formula & space group & case & functional & remark & result & lab value \\
\hline
TiNbGaC & P$\bar{6}$m2 & neutral Ga vacancy (next to 6 Ga and 6 Ti), 32-atom supercell & r2SCAN & - & mean outward shift of the defect site's first shell of neighbours -0.001 Å; largest shift of a host atom 0.096 Å & - \\
W$_{2}$Co$_{3}$ & Fdd2 & - & PET-OMat-S (machine-learned potential) & - & volume 12.6 Å³/atom & - \\
Pd$_{3}$Cu$_{4}$ & R$\bar{3}$ & Zn replacing Cu (next to 8 Cu), 1 in every 16 substituted & HSE12s & doubtful & density of states within about 0.4 eV of the Fermi level 0.190 states/eV per atom & - \\
RbNaTlBi & - & slab cut parallel to the (11$\bar{2}$0) plane, slab thickness of about 11 Å, indexed in the ordered cell, Na atoms nearest the surface replaced with K & HSE06 & - & electron affinity 1.62 eV & - \\
BaVS$_{3}$ (barium vanadium sulfide) & Cmc2$_{1}$ & (110) surface plane, t$_{film}$ = 17.2 Å & HISS & doubtful & ionization energy 4.70 eV & - \\
Na$_{2}$CdTiO$_{4}$ & I$\bar{4}$ & (100) surface plane, t$_{film}$ = 5.1 Å & r2SCAN & - & calculated smallest direct gap 2.965 eV & - \\
InNbO$_{4}$ (indium niobate) & P2/c & - & MACE-MPA-0 (machine-learned potential) & - & volume 12.6 Å³/atom & volume 11.96 Å³/atom (diffraction) \\
Pt5Al3 & Pbam & Au substituting for Pt (next to 5 Al and 7 Pt), 1 in 20 & r2SCAN+rVV10 & - & density of states within about 0.4 eV of the Fermi level 0.295 states/eV per atom & - \\
HfPd5Cu2 & C2/m & - & r2SCAN+SOC & - & density of states within about 0.4 eV of the Fermi level 0.256 states/eV per atom & - \\
IrPtCuAl & F$\bar{4}$3m & neutral Pt vacancy, 32-atom supercell & r2SCAN & - & mean outward shift of the defect site's first shell of neighbours -0.141 Å; largest shift of a host atom 0.183 Å & - \\
Pt2Pd5 & C2/m & - & EAM (force field) & without LO-TO splitting & top optical phonon 203 cm-1 & - \\
Y$_{2}$H$_{2}$BrI$_{3}$ & P3m1 & neutral H vacancy (site 1 of 2), 32-atom supercell, referenced to the pure elements & r2SCAN+D3(BJ) & - & defect formation energy 1.12 eV & - \\